Computed values

fluorite-type lutetium dihydride, -1% biaxial strain in the (001) plane | r²SCAN | atomic volume 10 Å³ per atom; vs measured: unstrained LuH2 (Fm-3m): volume = 10.62 Å³/atom (diffraction)
WCo3PtNi3 (P-4m2) | r²SCAN | theoretical bandgap energy 0.0 eV
orthorhombic SrPbPI (Pmm2) | rVV10 (remark: doubtful: the gap is so narrow that the bands may be crossed or inverted) | theoretical bandgap energy 0.1 eV
tetragonal Cs<sub>2</sub>InSbBrCl<sub>5</sub> (I4mm) | PW91 | CBM effective mass 0.24 m₀